Computed values

compound  space group  method  remark  computed energy band gap [eV]  lab value
cubic In27SbP26  No. 216  DD-r2SCANH with spin-orbit coupling  -  1.4  -
Sm2Te3  Pnma  HSE  4f levels left out  0.4  band gap = 0.7 eV
rhombohedral InSiSe3  No. 148  HSE06+D3  -  1.7  -
InAl2P3  Imm2  HSE  -  2.2  -
D019 GaFe3  -  r²SCAN  -  0.0  -
TiAs  P63/mmc  r2SCAN+rVV10  -  0.0  -
SrCd3O4  Cmmm  HSE  -  1.5  -
Li2Sr2HfSe5  C2/m  G0W0 with spin-orbit coupling  -  2.0  -
orthorhombic CoMgGe2  No. 63  r²SCAN  -  0.0  -
tetragonal SnGa2CdAs4  No. 82  r²SCAN  -  0.1  -
CoB2O4  C2/c  r2SCANh  -  3.2  -
monoclinic AlCoFe3  No. 8  r²SCAN  -  0.0  -
monoclinic HgAg2GeS4  No. 7  an optimally tuned hybrid with spin-orbit coupling  -  1.8  -
cubic vanadium  No. 223  r²SCAN  -  0.0  V (Im-3m): band gap = 0 eV (a metal, no gap)
luzonite Ga0.75Al0.25As  No. 215  DD-RSH-CAM with spin-orbit coupling  -  1.7  Ga0.75Al0.25As (alloy, F-43m): band gap = 1.81 eV (film, 300 K, direct, reflectivity)
tetragonal Be4CdTe5  No. 82  r²SCAN  -  2.5  -